{"formula": "Co2YB2", "sg": "Fddd", "xc": "MACE-MPA-0 (machine-learned potential)", "V/N [Å3/atom]": 12.1, "lab value": "Co2YB2 (I4/mmm): volume = 11.84 Å³/atom (diffraction)"}
{"formula": "CrCu2GeSe4", "sg": "Pmn21", "xc": "DFT (PBEsol)", "V/N [Å3/atom]": 21.6}
{"formula": "WCoNi6", "sg": "P4/mmm", "xc": "HSE06 hybrid DFT", "V/N [Å3/atom]": 11.3}
{"formula": "ordered Sn0.2Ge0.8Se", "sg": "Immm", "case": "-1% uniaxial strain along [001]", "xc": "r2SCAN meta-GGA", "V/N [Å3/atom]": 23.1}
{"formula": "ordered Hf0.75Ti0.25P", "sg": "P-3m1", "xc": "PET-OMAD-S (machine-learned potential)", "V/N [Å3/atom]": 16.9}
{"formula": "Bi2SnHf6", "sg": "P-62m", "xc": "mBEEF", "V/N [Å3/atom]": 22.1}
{"formula": "C3H5N3O8", "sg": "Cmc21", "case": "-0.5% biaxial strain in the (001) plane", "xc": "PET-OMat-S+D3(BJ) (machine-learned potential)", "V/N [Å3/atom]": 10.4, "lab value": "unstrained C3H5N3O8 (Cmc21): volume = 10.48 Å³/atom (293 K, diffraction)"}
{"formula": "C5H4O3", "sg": "P21/c", "case": "at 8 GPa", "xc": "r2SCAN+D3(BJ)", "remark": "doubtful: the cell isn't fully relaxed", "V/N [Å3/atom]": 7.5, "lab value": "C5H4O3 (P21/c) at ambient pressure: volume = 10.32 Å³/atom (293 K, diffraction)"}
{"formula": "NiPt2Co3Fe2", "sg": "Pmm2", "xc": "MACE-MPA-0 (machine-learned potential)", "V/N [Å3/atom]": 12.5}
{"formula": "cinnabar-type HgSe", "sg": "P3221", "xc": "r2SCAN+D3(BJ)", "V/N [Å3/atom]": 26.4, "lab value": "HgSe (F-43m): volume = 27.98 Å³/atom (diffraction)"}
{"formula": "SnSSe", "sg": "R3m", "xc": "optB88-vdW", "V/N [Å3/atom]": 24.6}
{"formula": "Cd6S2Se3Te", "sg": "Cm", "xc": "DFT-LDA", "V/N [Å3/atom]": 27.4}
{"formula": "C12H14N2O2Te4", "sg": "P21/c", "xc": "rVV10", "V/N [Å3/atom]": 12.7}
{"formula": "GaIn2Sc4N7", "sg": "I4mm", "xc": "PET-OMAD-S (machine-learned potential)", "V/N [Å3/atom]": 11.4}
{"formula": "TiPt2S2Se4", "sg": "P-3m1", "case": "-2% biaxial strain in the (0001) plane", "xc": "rev-vdW-DF2", "V/N [Å3/atom]": 20.4}
{"formula": "InAgNiMg", "sg": "P-42m", "xc": "r2SCAN meta-GGA", "V/N [Å3/atom]": 16.5}